Computed values

| Crystal | Space group | Case | Functional | Remark | Result | experiment |
|---|---|---|---|---|---|---|
| CoCu3Al3 | R3m, no. 160 | - | DFT-PBEsol | - | DOS within ~0.2 eV of EF 0.471 states/eV per atom; degree of spin polarisation around EF -18.17 %; maximum atom-resolved spin moment 0.680 μB | - |
| Ta3W2Mo | Cmmm, no. 65 | biaxial ε∥ = +0.5%, (100) plane | DFT (r2SCAN) | - | a-axis lattice constant 4.544 Å; cell parameter along the b axis 13.74 Å; lattice parameter c 6.477 Å; mass density 16.54 g/cm³; mean nearest-neighbor separation 2.788 Å; minimum distance from W to its nearest neighbors 2.788 Å | - |
| Ti3C2 | P-3m1, no. 164 | - | RPA@r2SCAN | - | heat of formation -0.8 eV/atom | - |
| Mo3S2Se2Te2 | P3m1, no. 156 | - | r2SCAN+D3(BJ) | - | a-axis lattice constant 3.325 Å; lattice parameter c 20.36 Å; mass density 6.516 g/cm³; mean nearest-neighbor separation 2.553 Å | - |
| MnFe2Co4Ni2 | P3m1 | - | PET-OMat-S (machine-learned potential) | - | elastic stiffness constant C44 61.38 GPa; isotropic Poisson ratio (VRH) 0.282; longitudinal sound velocity vl (polycrystalline) 5.386 km/s; vt (polycrystal) 2.965 km/s; Debye temperature ΘD from the average sound velocity 442.5 K | - |
| ordered PtSn0.5Ge0.5Se | P21, no. 4 | - | hybrid DFT (HSE06) | - | calculated electronic band gap 0.6 eV | - |
| BaLa4Y4 | I4/mmm, no. 139 | - | DFT-PBEsol | without LO-TO splitting | maximum zone-center phonon frequency (no LO-TO splitting) 116 1/cm | - |
| cesium cobalt trichloride | P63/mmc, no. 194 | +2.25% biaxial strain parallel to (0001), zero out-of-plane strain | HSE03 | - | net magnetic moment μ 0.6 Bohr magnetons per atom | - |
| MnC2N2S2 | C2/m | spins parallel | r2SCAN+D3(BJ) | - | maximum atom-resolved spin moment 4.433 μB | MnC2N2S2 (C2/m): ordered moment 4.02 μB (for Mn, 1.5 K, neutron powder diffraction) |
| Zr5Te4 | I4/m, no. 87 | under uniaxial strain of +1% in the [100] direction | MS-PBEl | - | DOS within ~0.2 eV of EF 0.606 states/eV per atom | - |
| BaLa2O4 | Cmcm | +0.75% uniaxial strain along [100] | vdW-DF2 | - | directional harmonic mean hole mass ⟨1/mh*⟩⁻¹ 1.850 m0 | - |
| Cs2NaYbCl6 | Fm-3m | +1.2% biaxial strain in the (001) plane | DFT-PBEsol | 4f levels left out | elastic strain energy 0.992 meV/atom; average in-plane stress (tensile positive) 0.541 GPa | - |